rhombohedral YSc2In2N5 [R-3m, no. 166], +1% equibiaxial strain in (11-20) by DFT-PBEsol -> volume per atom 12.5 Å³ per atom
Li2ZnNb2O7 [I4/mmm] by MACE-MPA-0 (machine-learned potential) -> volume per atom 12.4 Å³ per atom
WNbSe4 [P-6m2] by rev-vdW-DF2 -> volume per atom 21.3 Å³ per atom
NaI [Fm-3m], +0.8% biaxial strain in the (110) plane by PET-OMat-S (machine-learned potential) -> volume per atom 35.3 Å³ per atom; vs expt.: unstrained NaI (Fm-3m): volume 33.90 Å³/atom (diffraction)
orthorhombic Hf2TiMoSi4 [Pmmm, no. 47] by PET-OMAD-S (machine-learned potential) -> volume per atom 15.6 Å³ per atom
monoclinic SnGe3Te4 [Cm, no. 8] by MACE-MPA-0 (machine-learned potential) -> volume per atom 29.8 Å³ per atom
cubic perovskite BaZrO3 by DFT-PBEsol -> volume per atom 14.6 Å³ per atom; vs expt.: volume 14.73 Å³/atom (diffraction)
tetragonal Cr4MnFeB4 [P4/m, no. 83] by CHGNet 0.3.0 (machine-learned potential) -> volume per atom 8.8 Å³ per atom